Compound & Space group & System & Functional & Remark & Result & measured \\
\hline
monoclinic ZnWO4 & - & (001)-oriented surface, 4.9 Å slab & optB88-vdW & - & electron affinity (EA) 4.19 eV & - \\
SiCO4 & #3 & neutral oxygen vacancy (site 2 of 6), 36-atom cell, μ_i = μ_i(pure element) & r²SCAN & doubtful: it includes the strain energy of another functional's geometry & formation energy E_f 4.75 eV & - \\
B1 AgBr & - & mercury at the silver position, 1 in every 16 substituted & GGA-PBEsol & - & substitution energy E_sub 0.40 eV & - \\
GaAs & - & (10-10) thin film, ~10 Å thick, outermost As replaced by N & GGA-PBE & - & theoretical bandgap 0.19 eV & - \\
NiCuAl2 & #123 & platinum at the nickel position, 25% Pt-doped & GGA-PBE & - & density of electronic states g(E) within roughly 0.4 eV on either side of the Fermi level 0.260 states/eV per atom & - \\
InSe & R3m & sheet, 3 layers & revPBE+D3(BJ) & - & electron affinity (EA) 4.51 eV & InSe (layered, R3m): electron affinity 4.45 eV (few layers) \\
CoI2 & P-3m1 & - & rev-vdW-DF2 & - & formation energy from the elements -0.33 eV/atom & formation enthalpy -88.7 kJ/mol (298 K) \\
WRe2S3Se3 & - & 2D form & GGA-PBE & doubtful & ionization potential (IP) 4.46 eV & - \\
ordered W0.25Mo0.75N & #164 & neutral antisite molybdenum on the tungsten sublattice, 32-atom cell, μ_i = μ_i(pure element) & MACE-MPA-0 (machine-learned potential) & - & formation energy E_f -0.17 eV & - \\
famatinite-type Cu3AsSe4 & - & mercury at the copper position (site 1 of 2), 1 in every 12 substituted & MACE-MPA-0 (machine-learned potential) & - & substitution energy E_sub 0.27 eV & - \\
ordered W0.5Mo0.5Te2 & - & bismuth at the molybdenum position in a sheet, 1 in every 6 substituted & GGA-PBE & - & density of electronic states g(E) within roughly 0.4 eV on either side of the Fermi level 0.354 states/eV per atom & - \\
Ag6AsPS6 & #146 & - & PET-OMat-S (machine-learned potential) & doubtful: it relaxed to a cell whose proportions differ from the given one's by over 8% & formation energy from the elements -0.11 eV/atom & - \\
AlTaO4 & Pbcn & (010) surface, 11.3 Å film & GGA-PBEsol & - & ionization potential (IP) 7.09 eV & - \\
GaAl2As3 & #44 & (100)-oriented surface, 4.0 Å slab & PW91 & - & electron affinity (EA) 3.54 eV & - \\
4H-SnS2 & - & arsenic at the sulfur position (site 2 of 2), 1 in every 16 substituted & HSEsol & - & theoretical energy of the lowest unoccupied state relative to the highest occupied state 0.000 eV; largest on-site spin moment 0.273 μB & - \\
HfSiZrTiO8 & #25 & - & MACE-MPA-0 (machine-learned potential) & - & formation energy from the elements -3.19 eV/atom & - \\
rock-salt HfC & Fm-3m & neutral B interstitial, 32-atom cell & r²SCAN & - & density of electronic states g(E) within roughly 0.4 eV on either side of the Fermi level 0.166 states/eV per atom & - \\
CaZrSi2 & #38 & (010)-oriented surface, 8.2 Å slab & r²SCAN & - & total DOS at the Fermi energy 0.785 states/eV per atom & - \\
ordered PbS0.25Se0.25Te0.5 & #25 & neutral antisite sulfur on the selenium sublattice, 32-atom cell, μ_i = μ_i(pure element) & PET-OMat-S (machine-learned potential) & - & formation energy E_f 0.11 eV & - \\
Si8C5Ge3 & P-4 & Sb substituting for Ge (site 1 of 2), 1 in 6 & PET-MAD-S 1.6 (machine-learned potential) & - & substitution energy E_sub 1.44 eV & - \\
AgCuAl & #156 & neutral antisite silver on the copper sublattice, 27-atom supercell & GGA-PBEsol & - & density of electronic states g(E) within roughly 0.4 eV on either side of the Fermi level 0.311 states/eV per atom & - \\
WC-type MoN & - & (11-20)-oriented surface, 8.6 Å slab & LDA & - & density of electronic states g(E) within roughly 0.2 eV on either side of the Fermi level 0.610 states/eV per atom & - \\
ordered In0.75Ga0.25Se0.625S0.375 & #156 & - & MACE-MPA-0+D3(BJ) (machine-learned potential) & - & G_VRH 17.57 GPa; Hill Young's modulus E_H 44.12 GPa; C11 75.72 GPa; C12 27.64 GPa; C13 9.02 GPa; C33 44.34 GPa & - \\
NaAlGe & #129 & (100)-oriented surface, 6.3 Å slab & RPBE & - & density of electronic states g(E) within roughly 0.2 eV on either side of the Fermi level 0.307 states/eV per atom & - \\
W3Ge2Si4 & #12 & - & PET-MAD-S 1.6 (machine-learned potential) & without LO-TO splitting & maximum zone-center phonon frequency (no LO-TO splitting) 416 1/cm & - \\
thortveitite-type In2Ge2O7 & - & (110)-oriented surface, 16.0 Å slab & LDA & - & electron affinity (EA) 6.23 eV & - \\
BP & - & (110) thin film, slab thickness of about 10 Å & WC & - & theoretical bandgap 0.42 eV & - \\
Cd2SeSO8 & #38 & - & GGA-PBE & - & lattice constant a 7.356 angstrom; b-axis lattice constant 5.560 angstrom; lattice parameter c 8.530 angstrom; mass density 4.416 g/cc; mean nearest-neighbor separation 1.696 angstrom; average distance from Cd to its 6 nearest neighbors 2.344 angstrom & - \\
Sc6AlGa3N10 & Amm2 & - & PET-OMAD-S (machine-learned potential) & - & mean atomic volume 10.5 A^3/atom & - \\
WO3 & #113 & neutral interstitial lithium, in the tungsten-rich limit, using a cell of 32 atoms & PET-OMAD-S (machine-learned potential) & - & formation energy E_f -2.68 eV & - \\
ordered Mg0.5Zn0.5O & #123 & (110)-oriented surface, 8.5 Å slab & PBE+D4 & - & ionization potential (IP) 4.47 eV & - \\
R8 Ge & R-3 & In substituting for Ge (site 2 of 2), 1 in 32 & GFN1-xTB (tight binding) & - & density of electronic states g(E) within roughly 0.4 eV on either side of the Fermi level 0.174 states/eV per atom & - \\